Benchmark for C5H6NO7V3 (P21)

### Volume
| source | value | notes |
|---|---|---|
| r2SCAN+rVV10 | 11.03 Å³/atom | calculated |
| measured | 11.53 Å³/atom | 296 K, diffraction |